Compound & Symmetry & System & experiment & Functional & Remark & Result \\
\hline
Cu5CdSn2Te4Se4 & P-42m & (001) surface & - & PBEsol & - & γ_surf 0.41 J/m² \\
Al1 Se8 V4 & No. 216 & - & - & r2SCAN & - & maximum atomic magnetic moment μ_max 1.73 μ_B; magnetization 0.30 T; energy gain of the FM state over the most stable alternative spin configuration 10.5 meV per magnetic atom \\
Fe2 Ga5 Zn1 & No. 84 & double counting: fixed, bands: r2scan, kelvin: 600 & - & r²SCAN+DMFT at 600 K with a fixed double counting, paramagnetic, with an assumed rate for phonons & with mostly assumed scattering & dc resistivity ρ at T = 600 K (DMFT) 288 uOhm cm \\
Zn3BeB6O13 & R3m & (01-12) surface & - & PBEsol & - & γ_surf 1.20 J/m² \\
Na2NiBeGa4As3 & R3m & - & - & PBEsol & - & electron-phonon resistivity at 300 K along the direction of highest conductivity 17.79 uOhm cm; electrical resistivity anisotropy ratio (max/min) 469.94; ρph(77 K) from Ziman's resistivity formula 4.25 uOhm cm; relative temperature coefficient of the electron-phonon resistivity, d(ln ρ)/dT, at 300 K 0.362 % per K; Drude scattering time τ at 300 K 20.7 fs; ħω_p (PBEsol) 2.98 eV \\
MgGa2As2 & R-3m & - & - & r2SCAN & - & atomic volume 21.2 Å^3/atom \\
Dy5 Mg24 & No. 217 & - & - & r²SCAN, at 300 K with vibrations & - & r2SCAN volume at 300 K including vibrational effects 24.84 Å^3/atom \\
Ge2 O6 Pb1 & No. 150 & - & - & r2SCAN & - & atomic volume 10.7 Å^3/atom \\
Au1 In4 Sr1(010) surface & No. 63 & - & - & r2SCAN & - & γ_surf 0.64 J/m² \\
ErGa6 & P4/nbm & (101) surface & - & r2SCAN & - & vacuum work function 4.02 eV \\
Fe6 Sb5 Ta4 Ti1 & No. 160 & - & - & r²SCAN+DMFT at 600 K with a fixed double counting, paramagnetic, with an assumed rate for phonons & - & dc resistivity ρ at T = 600 K (DMFT) 2400 uOhm cm \\
In1 Mg1 Pd1 Sc1 & No. 216 & - & - & r2SCAN & - & formation energy from the elements -0.57 eV per atom \\
Be3 Ni4 Si2 & No. 166 & - & - & PBEsol & - & atomic volume 10.1 Å^3/atom \\
Ag1 Cu1 Si1 Te3 & No. 9 & - & - & r²SCANh & - & formation energy from the elements -0.14 eV per atom \\
Os1 Ti1 W2 & No. 216 & - & - & r2SCAN & - & formation energy from the elements -0.26 eV per atom \\
Sb1 Sc1 Se3 & No. 87 & - & - & r²SCAN+rVV10 & - & atomic volume 30.8 Å^3/atom \\
ordered Mg0.2Zn0.8O & No. 82 & - & - & r2SCAN & - & ρ 5.15 g/cm3; energy above the convex hull of competing phases 31 meV atom⁻¹; E_coh per atom 4.05 eV per atom \\
TlBiSe2 (thallium bismuth selenide) & No. 194 & - & - & r²SCAN+rVV10 & - & ρ 8.05 g/cm3; energy above the convex hull of competing phases -45 meV atom⁻¹; E_coh per atom 3.08 eV per atom \\
Rh2 S3 Sn3 & No. 148 & - & - & r²SCAN+rVV10 & - & modulus of rigidity (G) 60 GPa; tensile modulus 152 GPa \\
Ge2 O6 Pd1 & No. 162 & temperature: 300 & - & Boltzmann equation in PET-MAD, on a structure that the potential relaxed and DFT didn't & - & mean lattice thermal conductivity κL at 300 K (BTE, machine learning potential) 34.45 W/(m·K); largest principal value of the lattice thermal conductivity tensor at 300 K (machine learning interatomic potential, phonon BTE) 35.14 W/(m·K); smallest principal value of the MLIP-based BTE lattice thermal conductivity tensor at 300 K 34.11 W/(m·K); ratio of maximum to minimum directional lattice thermal conductivity at 300 K from the Boltzmann transport equation with a machine learning interatomic potential 1.03; average isotopically pure lattice thermal conductivity at 300 K (BTE, machine-learning potential) 36.26 W/(m·K); phonon ⟨Γ/ω⟩ at 300 K (MLIP, BTE) 0.81 % \\
Ag3 Au3 P12 Sn10 & No. 160 & - & - & r²SCAN+rVV10 & - & magnetic moment 0.00 μB per atom \\
B6 Sc2 W1(10-11) surface & No. 194 & - & - & r2SCAN & - & vacuum work function 3.61 eV \\
VO2 (vanadium dioxide) & No. 87 & - & VO2 (P21/c): volume = 9.79 Å³/atom (diffraction) & r²SCAN+U & - & atomic volume 11.3 Å^3/atom \\
ordered LaGa0.5Al0.5O3 & No. 14 & temperature: 400 & - & r2SCAN & - & max. principal κL (400 K, BTE, r2SCAN) 4.51 W/(m·K); directionally averaged lattice thermal conductivity κl at 400 K for a monoisotopic composition (Peierls–Boltzmann equation, r2SCAN) 3.98 W/(m·K); four-phonon contribution to the total scattering rate of heat-carrying phonons at 400 K (BTE, r2SCAN) 13.2 %; r2SCAN BTE mean free path Λ50 at 50% thermal conductivity accumulation at 400 K 7.5 nm; aa component of the lattice thermal conductivity tensor at 400 K (BTE with r2SCAN force constants) 4.01 W/(m·K); κL along b at 400 K (r2SCAN, phonon BTE) 3.58 W/(m·K) \\